{"compound": "AgCd2AlS4", "space_group": "I-42m", "method": "PET-OMat-S+D3(BJ) (machine-learned potential)", "Voigt–Reuss–Hill shear modulus [GPa]": 17.06, "VRH-averaged elastic modulus E [GPa]": 47.00, "elastic stiffness constant C11 [GPa]": 79.08, "elastic stiffness constant C12 [GPa]": 59.04, "elastic stiffness constant C13 [GPa]": 56.75, "elastic stiffness constant C33 [GPa]": 73.73}
{"compound": "Rb2PbCd2Se4", "space_group": "C2/m", "method": "r²SCAN+rVV10", "CBM effective mass [m₀]": 0.51}
{"compound": "Sr2ScNbO6", "space_group": "Fm-3m", "method": "MACE-MPA-0 (machine-learned potential)", "compression modulus [GPa]": 145}
{"compound": "Ru2PtAl3", "space_group": "Cmmm", "system": "at 3 GPa", "method": "PET-OMAD-S (machine-learned potential)", "remark": "without LO-TO splitting", "highest optical phonon frequency at Γ [cm-1]": 358}
{"compound": "NaH2N", "space_group": "Pmmn", "method": "AFQMC", "cohesion energy [eV/atom]": 3.066}
{"compound": "Be2Cd3Se5", "space_group": "R3m", "system": "on the lattice of Be2Zn3Se5", "method": "DFT-PBEsol", "min. optical phonon freq. at Γ (imag. as negative) [cm-1]": -34.81}
{"compound": "WC-type molybdenum mononitride", "method": "DFT-PBEsol", "DOS within ~0.4 eV of EF [states/eV per atom]": 0.536}
{"compound": "Al6PAs2Sb3", "space_group": "P3m1", "method": "PET-OMat-S (machine-learned potential)", "volume [Å3/atom]": 26.3}
{"compound": "CaCu2Sn2", "space_group": "C2/m", "system": "uniaxially strained by -1% along [001]", "method": "r²SCAN+D3(BJ)", "calculated VBM–CBM gap [eV]": 0.00}
{"compound": "TiRh4Zn2Mg", "space_group": "P4/mmm", "method": "PET-OMat-S (machine-learned potential)", "compression modulus [GPa]": 160}
{"compound": "Bi4O2S2TeSe", "space_group": "Cm", "method": "rVV10", "CBM effective mass [m₀]": 0.24}
{"compound": "ordered BaAl1.5Ga0.5Te4", "space_group": "P-42m", "method": "r²SCAN+rVV10", "remark": "doubtful: it includes the strain energy of another functional's geometry", "alloy formation enthalpy from the P4/nbm parent compounds BaAl2Te4 and BaGa2Te4 [meV atom⁻¹]": -0.172}
{"compound": "ZrNi2In", "space_group": "P63/mmc", "method": "MACE-MPA-0 (machine-learned potential)", "ΔHf [eV/atom]": -0.42}
{"compound": "NiAuIn4", "space_group": "P4/mmm", "method": "DFT-r2SCAN", "remark": "without LO-TO splitting", "highest optical phonon frequency at Γ [cm-1]": 184}
{"compound": "ScNi4Cu", "space_group": "F-43m", "system": "at p = 4 GPa", "method": "DFT (LDA)", "DOS within ~0.2 eV of EF [states/eV per atom]": 0.973}
{"compound": "AgCuAl2", "space_group": "I4/mmm", "system": "keeping the AgCuZn2 lattice", "method": "HISS", "DOS within ~0.2 eV of EF [states/eV per atom]": 0.289, "average band velocity magnitude at EF [10⁵ m/s]": 9.570}
{"compound": "HgInPSe", "space_group": "R3m", "method": "AM05", "calculated VBM–CBM gap [eV]": 0.00}
{"compound": "BaO", "space_group": "P63/mmc", "method": "rigid-ion Morse (force field)", "remark": "without LO-TO splitting", "highest optical phonon frequency at Γ [cm-1]": 364, "measured": "BaO (Fm-3m): highest zone-centre phonon = 146 cm⁻¹ (infrared TO mode)"}
{"compound": "Cs2TiBr5I", "space_group": "I4mm", "system": "ε_biax = +0.5% in the (110) plane", "method": "DFT-r2SCAN", "remark": "without LO-TO splitting", "highest optical phonon frequency at Γ [cm-1]": 254}
{"compound": "silicon disulfide", "space_group": "P3221", "system": "at p = 3 GPa", "method": "HISS", "remark": "without LO-TO splitting", "highest optical phonon frequency at Γ [cm-1]": 589, "measured": "SiS2 (bulk chain structure of edge-sharing tetrahedra, Ibam) at ambient pressure: highest zone-centre phonon = 630 cm⁻¹ (Raman)"}
{"compound": "InHCl", "space_group": "I4/mmm", "system": "at 6 GPa", "method": "G0W0+BSE", "binding energy E_bind of the lowest momentum-direct exciton [eV]": 0.432, "n_BSE(589 nm)": 2.673}
{"compound": "Cu2InAlTe2Se2", "space_group": "P1", "method": "DFT-PBEsol", "direction-averaged hole mass mh (harmonic mean) [m₀]": 0.164, "Voigt–Reuss–Hill shear modulus [GPa]": 24.15, "VRH-averaged elastic modulus E [GPa]": 63.93, "polycrystalline Poisson's ratio ν (Hill average)": 0.323, "isotropic aggregate VP [km s⁻¹]": 4.064}
{"compound": "Mg2CdTe3", "space_group": "Cmc21", "method": "r²SCAN+D3(BJ)-ATM", "ΔHf [eV/atom]": -0.87}
{"compound": "CoCuSn4", "space_group": "P4/mmm", "method": "DFT-PBEsol", "ΔHf [eV/atom]": -0.07}